DFT results

formula & space group & case & functional & remark & average volume per atom [Å3/atom] & experiment \\
\hline
MnZrSi & Pmc2$_1$, No. 26 & - & PBE & - & 15.6 & - \\
AuIn & P3m1 & -1% biaxial strain in the (0001) plane & PBE & - & 22.9 & - \\
PtTiS$_2$Se$_2$ & C2/m, No. 12 & - & LDA & - & 19.4 & - \\
ordered AlP$_{0.5}$As$_{0.5}$ & R3m, No. 160 & +1.5% biaxial strain in the (0001) plane & PBE+D3(BJ) & - & 22.0 & - \\
WTa$_3$Si$_2$ & C2, No. 5 & - & LAK & - & 16.0 & - \\
SnTaCa$_2$O$_6$ & P4/mmm, No. 123 & at 10 GPa & LDA & - & 12.0 & - \\
BiFeSrBaSe$_6$ & F-43m, No. 216 & at 1.5 GPa & PBE & - & 27.7 & - \\
ordered In$_{0.75}$Ga$_{0.25}$N & Amm2, No. 38 & at 6 GPa & PET-OMat-S+D3(BJ) (machine-learned potential) & - & 14.1 & - \\
ScYN$_2$ & P2/m, No. 10 & - & PET-OMat-S (machine-learned potential) & - & 13.2 & - \\
rocksalt tin telluride & Fm-3m, No. 225 & - & PET-OMat-S (machine-learned potential) & - & 32.8 & volume = 31.11 Å³/atom (diffraction) \\
hexagonal-diamond Ge & P63/mmc & -2.4% biaxial strain in the (0001) plane & PBE & - & 23.2 & unstrained Ge (Fd-3m): volume = 22.64 Å³/atom (298 K, diffraction) \\
Ni5Cu3In4 & P3m1 & - & PBEsol & - & 13.7 & - \\
FeV$_9$C$_6$ & I4/m, No. 87 & - & PBE & - & 9.3 & - \\
hcp technetium & P6$_3$/mmc, No. 194 & - & PBE & - & 14.6 & volume = 14.30 Å³/atom (diffraction) \\
ScTaH2 & Pmmm & - & PET-OMat-S (machine-learned potential) & - & 11.5 & - \\
orthorhombic magnesium germanium nitride & Pna2$_1$, No. 33 & -3% biaxial strain in the (001) plane & PET-OMat-S+D3(BJ) (machine-learned potential) & - & 11.3 & - \\
Al$_2$GaSb$_3$ & P3m1, No. 156 & +2.4% biaxial strain in the (10-10) plane & PBE+SOC & - & 31.1 & - \\
Cr3Si-type PtNb$_3$ & - & -1% biaxial strain in the (001) plane & PBEsol & - & 16.6 & unstrained PtNb3 (Pm-3n): volume = 17.16 Å³/atom (diffraction) \\
IrSi & F-43m & at 12 GPa & LDA & - & 17.0 & IrSi (Pnma) at ambient pressure: volume = 13.99 Å³/atom (diffraction) \\
ordered Cd$_{0.5}$Zn$_{0.5}$Te & P-4m2, No. 115 & +1.6% uniaxial strain along [001] & PBEsol+D3(BJ) & - & 29.8 & - \\
MnPdSb & I-4m2, No. 119 & - & PBEsol & not the ground state & 19.3 & MnPdSb (F-43m): volume = 20.16 Å³/atom (diffraction) \\
MoSeTe & P-3m1, No. 164 & - & PBE+D3(BJ) & - & 21.9 & - \\
Zn$_5$CdSe$_6$ & Amm2, No. 38 & - & PBE+D3(BJ) & - & 25.8 & - \\
TaNbTi$_2$Si$_4$ & Pmmm, No. 47 & -0.8% biaxial strain in the (010) plane & PET-OMAD-S (machine-learned potential) & - & 14.8 & - \\
Zn$_2$CdMgS$_4$ & P3m1, No. 156 & +2% biaxial strain in the (0001) plane & r²SCAN & - & 22.3 & - \\
Zr$_2$SrBaO$_6$ & Amm2, No. 38 & +1% biaxial strain in the (001) plane & rigid-ion Morse (force field) & doubtful & 14.8 & - \\
ZrO$_2$ (zirconia) & P4$_2$/nmc, No. 137 & at 3 GPa & PET-MAD-S 1.6 (machine-learned potential) & - & 11.1 & ZrO2 (P42/nmc) at ambient pressure: volume = 11.13 Å³/atom (diffraction) \\
WMoP2As2 & Cm & - & PBEsol & - & 15.6 & - \\
Al$_2$Ir & P4/mmm, No. 123 & +0.5% uniaxial strain along [110] & RPBE & - & 17.6 & - \\
B2 MnNi & - & - & PBEsol & - & 11.8 & volume = 13.23 Å³/atom (diffraction) \\
AlB$_5$N$_6$ & P-6m2, No. 187 & at 2 GPa & CHGNet 0.3.0+D3(BJ) (machine-learned potential) & - & 9.0 & - \\
ordered CaSe$_{0.5}$Te$_{0.5}$ & P-6m2, No. 187 & - & optB88-vdW & - & 29.3 & - \\